Within LDA, H substituting for O (site 3 of 3) in TlVO3 [Pbcm] (1 in 24) is found to have a calculated maximum bandgap in the neighbourhood of the Fermi energy of 2.244 eV and a calculated HOMO-LUMO energy gap ΔEHL of 0.429 eV. Neutral Vac_Ca in cotunnite-type CaH2 [#62] (24-atom cell) was studied in PBE, where its calculated maximum bandgap in the neighbourhood of the Fermi energy equals 2.459 eV and its calculated HOMO-LUMO energy gap ΔEHL equals 2.459 eV. Within PBE+D3(BJ), P_Se (site 3 of 7) in ordered MoS0.25Se1.75 [#156] (1 in 21) is found to have a calculated maximum bandgap in the neighbourhood of the Fermi energy of 0.249 eV and a calculated HOMO-LUMO energy gap ΔEHL of 0.000 eV. Within rVV10, neutral S_Se in ordered SnS0.5Se0.5 [#31] (32-atom cell) is found to have a calculated maximum bandgap in the neighbourhood of the Fermi energy of 0.789 eV and a calculated HOMO-LUMO energy gap ΔEHL of 0.789 eV. Within LDA, neutral H_i in ordered Sn0.25Si0.75O2 [#65] (24-atom cell) is found to have a calculated maximum bandgap in the neighbourhood of the Fermi energy of 3.395 eV and a calculated HOMO-LUMO energy gap ΔEHL of 0.000 eV. Within HSE06@PBE, Zn_Cd in Cd2SnO4 [#55] (1 in 8) is found to have a calculated maximum bandgap in the neighbourhood of the Fermi energy of 2.062 eV and a calculated HOMO-LUMO energy gap ΔEHL of 2.062 eV. In experiments on Cu3TaSe4 (P-43m), the band gap is 2.43 eV (powder, optical absorption). Within PBE, sulvanite-type Cu3TaSe4 is found to have a calculated maximum bandgap in the neighbourhood of the Fermi energy of 1.599 eV and a calculated HOMO-LUMO energy gap ΔEHL of 1.599 eV. In the lab, In2S3 (I41/amd) shows a band gap of 2.12 eV (powder, optical characterisation). In2S3 [#9] was studied in HSE06@PBE, where its calculated maximum bandgap in the neighbourhood of the Fermi energy equals 2.518 eV and its calculated HOMO-LUMO energy gap ΔEHL equals 2.518 eV. Neutral Vac_O (3-fold site) in ordered Sn0.5Si0.5O2 [#65] (24-atom cell) was studied in PBEsol, where its calculated maximum bandgap in the neighbourhood of the Fermi energy equals 1.960 eV and its calculated HOMO-LUMO energy gap ΔEHL equals 1.960 eV. Within PBE, neutral H_i in In2GaAl3N6 [#156] (36-atom cell) is found to have a calculated maximum bandgap in the neighbourhood of the Fermi energy of 0.526 eV and a calculated HOMO-LUMO energy gap ΔEHL of 0.000 eV. GeSi5N8 [Pm] was studied in r2SCAN, where its calculated maximum bandgap in the neighbourhood of the Fermi energy equals 4.684 eV and its calculated HOMO-LUMO energy gap ΔEHL equals 4.684 eV. Zn_Ga (site 2 of 2) in In3Ga2AlP6 [#8] (1 in 6) was studied in PBEsol (remark: doubtful), where its calculated maximum bandgap in the neighbourhood of the Fermi energy equals 1.050 eV.